First-principles data

Calculations on ScAlN2 [Pm] with HSEsol yield a calculated E_gap of 1.8 eV.
Calculations on LiZn3SbO6 [R-3c] with r²SCAN yield a calculated Eg^dir of 2.134 eV.
With GGA-PBEsol, we obtain for ZrGe2SiO8 [Cmmm] ((001) biaxial strain, ε = +1.6%) a lowest optical-branch frequency at the BZ center (negative for an imaginary mode) of 45.46 cm⁻¹, a relative permittivity εr (electronic contribution, averaged over directions) of 4.551 and a mean long-wavelength refractive index of 2.133.
Calculations on a sheet of W2Se3S (+4.8% biaxial strain in its plane) with PET-OMAD-S (machine-learned potential) yield a strain energy Es of 64.23 meV/atom and an avg. in-plane σ2D (tension > 0) of 6.451 N/m.
With r²SCAN+rVV10, we obtain for IrPd2NiGe4 [Pm] a density of electronic states g(E) within roughly 0.2 eV on either side of the Fermi level of 0.258 states/eV per atom.
With GGA-PBEsol, we obtain for Mn2NAs [P-6m2] an average volume per atom of 10 Å³ per atom.
Calculations on nickelous oxide (NiO) [R-3m] with GGA-PBEsol yield an electron band mass of 0.91 mₑ.
Calculations on Mn2PAs [Pmn21] with MACE-MPA-0 (machine-learned potential) yield an average volume per atom of 13 Å³ per atom.
With HSE06@PBE, we obtain for In2GaAlO6 [R3] a calculated Eg^dir of 3.780 eV.
With GGA-PBEsol, we obtain for Hf3ZrO8 [Pmm2] (P = 6 GPa) (remark: without LO-TO splitting) a highest optical phonon frequency at Γ of 698 cm⁻¹.
Calculations on GaAlP2 [P3m1] with GGA-PBE yield a calculated density of 3.156 g/cm3, a mean nearest-neighbour distance of 2.382 Å, an a-axis lattice constant of 3.884 Å, a unit-cell edge length c of 25.55 Å and a mean distance between the phosphorus site and the 4 closest atoms of 2.384 Å.
Calculations on AgLi6BiO6 [R-3m] with mBJ yield an electron band mass of 0.55 mₑ.
With GGA-PBEsol, we obtain for YSc2InN4 [I-4m2] (uniaxial strain ∥ [110]: -0.8%) an a-axis lattice constant of 4.613 Å, a unit-cell edge length c of 9.261 Å, a calculated density of 5.893 g/cm3, a mean nearest-neighbour distance of 2.241 Å, a shortest center-to-vertex distance in the Y coordination polyhedron of 2.309 Å and a maximum first-shell bond length around yttrium of 2.394 Å.
With MACE-MPA-0 (machine-learned potential), we obtain for Ba2PbAs2 [Cmc21] a bulk modulus K of 31 GPa.
With PBE+D3(BJ), we obtain for In2Ga2SSe3 [P3m1] a calculated E_gap of 0.5 eV.
With r²SCAN, we obtain for CdBe3S2Te2 [Cmm2] a calculated E_gap of 1.6 eV.
Calculations on ScGe2SbS5 [P3m1] with r²SCANh yield a calculated Eg^dir of 1.251 eV.
Measurements on Ge (Fd-3m) at ambient pressure find a volume of 22.64 Å³/atom (298 K, diffraction). Calculations on 4H-Ge [P63/mmc] (at 6 GPa) with DFT-LDA yield an average volume per atom of 21 Å³ per atom.
Calculations on PbYGaO4 [I4mm] with GGA-PBEsol (remark: doubtful: it relaxed to a cell whose proportions differ from the given one's by over 8%) yield an average volume per atom of 13 Å³ per atom.
With PET-OMat-S (machine-learned potential), we obtain for HgZnAl6 [P4/mmm] (+1.2% biaxial strain in the (110) plane) a strain energy Es of 0.770 meV/atom and a mean biaxial stress (tension positive) of 0.545 GPa.
Calculations on HfVO4 [Cmmm] (uniaxial strain ∥ [100]: +1.6%) with PW91 yield a density of electronic states g(E) within roughly 0.2 eV on either side of the Fermi level of 0.555 states/eV per atom, a spin polarization near EF of 100 % and a largest local spin magnetic moment μ_spin of 0.916 μB.
With GGA-PBE, we obtain for CuIn2Al3O8 [Cm] (+1.6% biaxial strain in the (001) plane) an average volume per atom of 12 Å³ per atom.
With LDA+SOC, we obtain for a 2D slab of diarsenic tritelluride (As2Te3) (biaxially strained in plane by +1.6%) a calculated Eg^dir of 0.434 eV.
With GGA-PBEsol, we obtain for TaNbN2 [Imm2] an average volume per atom of 11 Å³ per atom.
Calculations on a 2D slab of tungsten(IV) sulfide (WS2) (biaxially strained in plane by +1.5%) with rVV10 yield an IP of 5.7 eV.
Calculations on LiRu3Si2 [P6/mmm] with SCAN (remark: doubtful: it includes the strain energy of another functional's geometry) yield an E_f of -0.1 eV/atom.
Experimentally, VRu (Pm-3m) has a band gap of 0 eV (CsCl type, a metal, no gap). With GGA-PBEsol, we obtain for B2 VRu a calculated E_gap of 0.0 eV.
Calculations on a 2D slab of titanium(IV) selenide (TiSe2) with PW91 yield an E_vac − EF of 5.4 eV.
Calculations on Zn5S4Se [Imm2] with TPSS (remark: doubtful: it includes the strain energy of another functional's geometry) yield an E_f of -0.7 eV/atom.
Calculations on SnGe2SiO8 [C2/m] with MACE-MPA-0 (machine-learned potential) (remark: without LO-TO splitting) yield a highest optical phonon frequency at Γ of 792 cm⁻¹.
Calculations on LaC6 [P63/mmc] with GGA-PBEsol (remark: without LO-TO splitting) yield a highest optical phonon frequency at Γ of 1537 cm⁻¹.
With DFT-LDA, we obtain for WSSe [Cm] a hole eff. mass (directional harmonic avg.) of 0.736 mₑ.